FePtPdNi (Pmmm); EAM (force field); bulk modulus: 194 GPa
HLuO2 (Pmn2_1); PET-OMAD-S (machine-learned potential); bulk modulus: 105 GPa
ScBiO4 (I-4); PBEsol; bulk modulus: 9 GPa
CdTe; revPBE+D3(BJ); bulk modulus: 44 GPa; vs experimental value: bulk modulus = 42 GPa (zincblende, powder, high-pressure XRD)